crystal & space group & lab value & functional & result \\
\hline
cubic SrF2 & Fm-3m & volume = 15.54 Å³/atom (diffraction) & WC & volume 15.9 Å³/atom \\
ferroelectric LiTaO3 & R3c & bulk modulus = 125.9 GPa (single crystal, 298 K, constant E, Reuss value from measured single-crystal elastic constants) & SevenNet-l3i5 (machine-learned potential) & bulk modulus 120 GPa \\